formula; space group; system; theory; remark; result; experiment
Mg4H2O5; #164; atomically thin sheet, 1 layer; revPBE+D3(BJ); -; VBM depth below vacuum 3.5 eV; -
SnPt2S2Se4; C2; sheet, 2 layers; HSE06@PBE; -; calculated min. direct gap 1.970 eV; -
Al(110) surface; -; 5.7 Å film; DFT (LDA); doubtful: it includes the strain energy of another functional's geometry; surface energy γ 1.1 J m-2; Al (Fm-3m): mean surface energy = 1.08 J/m² (at the melting point)
Ga3PAs2(010) surface; #44; 17.8 Å film; GLLB-SC; -; calculated min. direct gap 2.029 eV; -
HfSn2S5Se; #8; atomically thin sheet, 1 layer; r2SCAN+D3(BJ); -; "mean distance to the closest neighbouring atom 2.563 angstrom; vertical distance between the top and bottom atoms 3.120 angstrom; lattice parameter a 3.669 angstrom; unit cell dimension b 19.19 angstrom"; -
Ga2SeS; #187; neutral fluorine in an interstitial position, 32-atom cell; PBE+D3(BJ); -; largest displacement of a host atom 0.739 angstrom; -
Ga4Al2P3As3; #156; silicon dopant on a phosphorus site (site 3 of 3), 1 in 9; DFT-r2SCAN; -; "lattice parameter a 3.920 angstrom; c 19.52 angstrom; ⟨d⟩ from the doped site to its 4 NNs 2.407 angstrom; volume change per atom 0.473 %"; -
Ti2Nb2C3N; #139; -; PET-OMAD-S (machine-learned potential); -; "polycrystalline shear wave velocity 4.981 km/s; Debye temperature Θ_D from the average sound velocity 754.6 K"; -
In3GaAlAs5; R3m; (11-20) surface, 4.2 Å film; DFT-PBE; doubtful: it includes the strain energy of another functional's geometry; surface energy γ 0.4 J m-2; -
1T-Nb2CS2; -; -; DFT-r2SCAN; doubtful: it includes the strain energy of another functional's geometry; heat of formation -1.1 eV atom⁻¹; -
cuprite Cu2O(111) surface; -; 9.8 Å film; PBE+D3; -; VBM depth below vacuum 4.8 eV; ionisation energy = 5.78 eV ((111) face, 90 K, 6 eV laser photoemission)
Ta3Hf4TiSi8; #25; -; DFT-PBE; -; V/N 17 Å3/atom; -
beta-Ga2O3(100) surface; -; 17.7 Å film; DFT (LDA); -; E_vac − E_CBM 4.9 eV; electron affinity = 4 eV (single crystal, (100) face, photoemission spectroscopy)
rock-salt NbC(001) surface; -; 13.4 Å film; DFT-PBE; -; average DOS within approximately ±0.2 eV of the Fermi level 0.342 states/eV per atom; -
CsCl-type RuAl(110) surface; -; 4.2 Å film; r2SCAN+D3(BJ)+SOC; doubtful: it includes the strain energy of another functional's geometry; surface energy γ 2.9 J m-2; -
marcasite-type CrSb2(010) surface; -; 13.8 Å film; DFT-r2SCAN; not the ground state; "average DOS within approximately ±0.2 eV of the Fermi level 0.432 states/eV per atom; spin polarisation of the electronic states near the Fermi level 36.11 %; largest single-site spin moment (m_max) 3.507 μB"; -